Simulation summary

We ran DFT (PBEsol) on trigonal WVSe3Te (P3m1, no. 156) and found that its magnetic moment per atom is 0.14 μ_B/atom.
We ran PBE+D3(BJ) on rhombohedral LuNaH2F2 (R3m, no. 160) (remark: doubtful) and found that its average electron effective mass is 6.79 m0.
We ran HSE06@PBE on monoclinic Ta2NbSbO10 (Pm, no. 6) (+2% axial strain in the [100] direction) and found that its computed E_g is 2.64 eV.
We ran PET-OMat-S (machine-learned potential) on hexagonal BaZrS3 (P63/mmc, no. 194) and found that its mean atomic volume is 26.0 Å³ per atom.
When hexagonal NbMoN2 (P-6m2, no. 187) (shear strain of +4.5% between the [0001] and [1-100] directions) is calculated with r2SCAN meta-GGA, the density of states N(E) averaged over approximately E_F ± 0.2 eV is 0.397 states/eV per atom, the energy relative to the unstrained structure is 17.35 meV/atom and the σ_shear is 11.85 GPa.
We ran MACE-MPA-0 (machine-learned potential) on Ni3Au3Sn2 (P-6m2) and found that its mean atomic volume is 16.6 Å³ per atom.
We ran DFT (PBEsol) on orthorhombic WMoMnB2 (Cmmm, no. 65) ((001) plane strained biaxially by -1.5%) and found that its mean atomic volume is 10.2 Å³ per atom.
We ran DFT (PBEsol) on K2ZrO3 (Pnma) (+2.25% shear strain between [001] and [010]) and found that its directionally averaged hole effective mass (harmonic mean) is 2.321 m0, its energy relative to the unstrained structure is 0.540 meV/atom and its σ_shear is 0.440 GPa.
When rhombohedral AlBiFe2O6 (R3, no. 146) (+1.5% axial strain in the [0001] direction) is calculated with HSE06 hybrid DFT, the magnetic moment per atom is 0.00 μ_B/atom.
When beta-V2N is calculated with PET-OMat-S (machine-learned potential), the mean atomic volume is 10.6 Å³ per atom.
We ran PET-MAD-S 1.6 (machine-learned potential) on tetragonal WSe3 (P4/nmm, no. 129) and found that its elastic constant C44 is 6.55 GPa, its VRH Poisson's ratio is 0.295, its polycrystalline P-wave velocity is 2.985 km/s, its polycrystalline shear wave velocity is 1.610 km/s and its Debye temperature from elastic constants is 168.0 K.
When monoclinic ZnReS4 (P2/m, no. 10) is calculated with DFT (PBE), the density of states N(E) averaged over approximately E_F ± 0.2 eV is 0.472 states/eV per atom.
We ran DFT (PBEsol) on PbWO5 (I4mm) and found that its formation energy from the elements is -1.38 eV/atom.
When Cr2AlC MAX phase (P63/mmc) is calculated with DFT-LDA (remark: doubtful: it includes the strain energy of another functional's geometry), the formation energy from the elements is -0.22 eV/atom.
We ran MEAM (force field) on B2 LiMg (Pm-3m) and found that its mean atomic volume is 19.8 Å³ per atom.
We ran optB88-vdW on tetragonal CaPbTe2 (P4/mmm, no. 123) ((001) plane strained biaxially by +2.4%) and found that its directionally averaged hole effective mass (harmonic mean) is 0.184 m0, its energy relative to the unstrained structure is 11.70 meV/atom and its mean in-plane normal stress in the tension-positive convention is 2.123 GPa.
When Re2CoGa (Fm-3m) (on the lattice of Fe2CoGa) is calculated with DFT (PBEsol), the magnetic moment per atom is 0.22 μ_B/atom.
When anatase-type ZrO2 (I41/amd) is calculated with PET-OMat-S (machine-learned potential), the mean atomic volume is 14.6 Å³ per atom. When ZrO2 (P21/c) is measured, the volume is 11.70 Å³/atom (diffraction).
When trigonal ordered Ge0.875Si0.125 (P3m1, no. 156) ((0001) plane strained biaxially by +2%) is calculated with DFT (PBEsol), the energy relative to the unstrained structure is 8.889 meV/atom and the mean in-plane normal stress in the tension-positive convention is 3.001 GPa.
When orthorhombic Pb3S2Se (Immm, no. 71) is calculated with DFT (PBEsol), the mean atomic volume is 26.6 Å³ per atom.
When monoclinic AuScCl4 (C2/m, no. 12) (under an applied pressure of 3 GPa) is calculated with PBE+D3(BJ), the mean atomic volume is 22.3 Å³ per atom.
We ran DFT (PBE) on orthorhombic AuNi3Ag2Sn2 (Pmm2, no. 25) and found that its calculated density is 10.71 g/cc, its average distance from each atom to its closest neighbor is 2.710 Å, its lattice parameter a is 4.265 Å, its b-axis length is 4.269 Å, its cell length c is 7.036 Å and its mean distance between the gold site and the 12 closest atoms is 2.845 Å.
When tetragonal CaPbTi2O6 (P4mm, no. 99) is calculated with DFT (PBEsol), the mean atomic volume is 12.0 Å³ per atom.
We ran PBE+U on a two-dimensional crystal of FeCoO4 (both in-plane lattice constants changed by +3%) and found that its magnetic moment per atom is 0.83 μ_B/atom.
We ran SCAN on CsSnCl2Br perovskite (P4/mmm, no. 123) (+3% equibiaxial strain in (001), other strain components zero) and found that its mean in-plane normal stress in the tension-positive convention is 1.712 GPa.
When cubic FeAs (F-43m, no. 216) is calculated with PET-OMat-S (machine-learned potential), the mean atomic volume is 18.2 Å³ per atom. In the lab, FeAs (Pnma) shows a volume of 13.81 Å³/atom (diffraction).
We ran GW (G0W0 from PBE) on tetragonal GeS2 (P42/nmc, no. 137) and found that its computed smallest valence-to-conduction band gap at the same k-point is 2.339 eV.
When orthorhombic PNbO4 (Cmmm, no. 65) is calculated with DFT (PBE) (remark: doubtful), the density of states N(E) averaged over approximately E_F ± 0.2 eV is 0.082 states/eV per atom.
We ran DFT (PBEsol) on Ga3AlP3As (Cm) (+1.5% biaxial strain in the (010) plane) and found that its lattice parameter a is 13.09 Å, its b-axis length is 3.857 Å, its cell length c is 6.838 Å, its calculated density is 3.947 g/cc, its average distance from each atom to its closest neighbor is 2.383 Å and its minimum first-shell coordination distance d_min of Al is 2.383 Å.
When rhombohedral Ba2N (R-3m, no. 166) is calculated with r²SCAN+D3(BJ), the cell length c is 22.67 Å, the calculated density is 4.610 g/cc and the average distance from each atom to its closest neighbor is 2.741 Å. Experiment gives Ba2N (R-3m) a = 4.029, c = 22.425 Å (293 K).
When cubic Ga4Sb3Bi (P-43m, no. 215) ((001) plane strained biaxially by +1.6%) is calculated with PET-OMAD-S (machine-learned potential), the energy relative to the unstrained structure is 2.840 meV/atom and the mean in-plane normal stress in the tension-positive convention is 0.969 GPa.
We ran DFT (PBEsol) on 6H-ZnS (initial space group P63mc, form 2) and found that its computed E_g is 2.11 eV. Experiment gives ZnS (P63mc) a band gap of 3.84 eV (6H).